First-principles data

Ca2Cd3Se4Te in Cm, #8, uniaxial strain ε = +2.25% along [100] by DFT-HSE06 → calculated Eg 1.33 eV
CaSO2 in Aea2, #41 by DFT-PBEsol → incompressibility 66 GPa
NbNiCuAl in F-43m, #216 by DFT-r2SCAN → ΔHf -0.30 eV per atom
Fe3Ni3Sb2As in P-6, #174 by PBEsol+SOC (remark: not the ground state) → magnetic moment per atom 0.81 μB per atom
C3Si2 in Imm2 by HISS → V/N 9.3 Å³ per atom
LaGaAl3 in Fmm2, #42 by HISS → density of states within about 0.4 eV of the Fermi energy 0.385 states/eV per atom
TaNbAs4 in Cm by DFT-PBEsol → lowest q = 0 optical phonon frequency ν_opt (minus sign if imaginary) 128.1 cm⁻¹
W5Mo4 in I4/mmm, #139, (100) plane strained biaxially by -3% by DFT-r2SCAN → calculated Eg 0.00 eV
Ta2Ga5Co in C222, #21 by MACE-MPA-0 (machine-learned potential) → G_VRH 60.79 GPa, VRH Young's modulus 161.3 GPa, highest zone-center phonon frequency of the computed cell 227.9 cm⁻¹, TaCo3–TaGa3 mixing energy (I4/mmm endmembers as reference) 29.78 meV atom⁻¹, polycrystalline Poisson's ratio ν (Hill average) 0.326, polycrystalline longitudinal sound velocity 4.728 km s⁻¹
SnB2TiO6 in R-3, #148, (11-20) plane strained biaxially by +1.6% by DFT-PBEsol → calculated direct band gap 2.107 eV
GaAl2NP2 in P3m1, #156 by DFT-HSE06 → V/N 16.8 Å³ per atom
CrGa2O4 in P-3m1, #164 by DFT-r2SCAN (remark: doubtful: it includes the strain energy of another functional's geometry) → ΔHf -1.95 eV per atom
LaAuS2 in P21/m, #11, uniaxial strain ε = +3.6% along [100] by DFT-PBEsol → distance from lanthanum to the furthest atom in its first coordination sphere 2.901 Å, average Poisson strain -0.985 %
Cu5NiSn2 in I4/mmm, #139 by DFT-PBEsol (remark: doubtful) → Ni3Sn–Cu3Sn mixing energy (Pm-3m endmembers as reference) -0.769 meV atom⁻¹
Ba2TiNbO6 in Fm-3m, at 4 GPa by DFT (LDA) → density of states within about 0.2 eV of the Fermi energy 0.207 states/eV per atom
Hf3VC4 in Pm-3m, #221 by PET-MAD-S 1.6 (machine-learned potential) → G_VRH 174.5 GPa, VRH Young's modulus 419.4 GPa, highest zone-center phonon frequency of the computed cell 607.1 cm⁻¹, HfC–VC mixing energy (Fm-3m endmembers as reference) 103.1 meV atom⁻¹, polycrystalline Poisson's ratio ν (Hill average) 0.202, polycrystalline longitudinal sound velocity 6.437 km s⁻¹
elemental nitrogen in P63/mmc, #194, uniaxial strain ε = +1.5% along [11-20] by r2SCAN+D3(BJ) (remark: doubtful: two programs disagree under rev-vdW-DF2) → V/N 20.3 Å³ per atom
Y2Ni2Te in P-6m2, #187, (0001) plane strained biaxially by +2% by HSEsol+SOC → calculated Eg 0.00 eV
Ba2SnS3 in C2/c, #15 by optB86b-vdW → hole effective mass mh* harmonically averaged over directions 0.871 m₀
Mg4La in I4/m, #87 by DFT-PBEsol (remark: without LO-TO splitting) → highest optical phonon frequency at Γ 297 cm⁻¹
TaW2Mo5 in I4/mmm, #139 by DFT-HSE06 → lowest q = 0 optical phonon frequency ν_opt (minus sign if imaginary) 123.5 cm⁻¹
Ti5Rh3 in P4/mmm, #123 by DFT-r2SCAN → a-axis lattice constant 3.071 Å, cell length c 12.83 Å, mass density 7.523 g/cc, avg. NN distance rNN 2.675 Å
CaIrRuGe2 in I-4m2, #119 by PET-OMat-S (machine-learned potential) (remark: without LO-TO splitting) → highest optical phonon frequency at Γ 266 cm⁻¹
Na3AuSe2 in R-3c by DFT-PBEsol → low-frequency dielectric constant 8.6
Ni3Sn in P63/mmc by PBEsol+SOC → V/N 12.4 Å³ per atom; vs observed: volume = 12.89 Å³/atom (diffraction)
La6MoO12 in R-3, #148, (10-10) biaxial strain, ε∥ = +1.5%, ε⊥ = 0 by DFT-PBEsol → lowest q = 0 optical phonon frequency ν_opt (minus sign if imaginary) 77.53 cm⁻¹, average ε∞ 4.987, directionally averaged long-wavelength refractive index 2.233
ScRhPdCd in F-43m by DFT (LDA) → ΔHf -0.71 eV per atom
Pb2Cd2S3Te in Cm, #8 by DFT (LDA) (remark: doubtful: it relaxed to a cell whose proportions differ from the given one's by over 8%) → hole effective mass mh* harmonically averaged over directions 0.452 m₀, G_VRH 24.23 GPa, VRH Young's modulus 63.90 GPa, polycrystalline Poisson's ratio ν (Hill average) 0.318, polycrystalline longitudinal sound velocity 3.482 km s⁻¹
NiPt5Fe2 in I4/mmm, #139, (001) plane strained biaxially by -3.6% by MACE-MPA-0 (machine-learned potential) → strain energy Es 45.57 meV atom⁻¹, half-trace of the in-plane stress tensor (compression negative) -15.21 GPa
Rb2SnCd2Te4 in C2/m, #12 by PET-OMAD-S (machine-learned potential) → lowest q = 0 optical phonon frequency ν_opt (minus sign if imaginary) 34.47 cm⁻¹
MgAg2Se4 in I41/a by DFT (LDA) → V/N 21.4 Å³ per atom
MgCd2WO6 in R3, #146 by DFT-PBEsol → mass density 7.591 g/cc, avg. NN distance rNN 1.991 Å, a-axis lattice constant 5.412 Å, cell length c 13.69 Å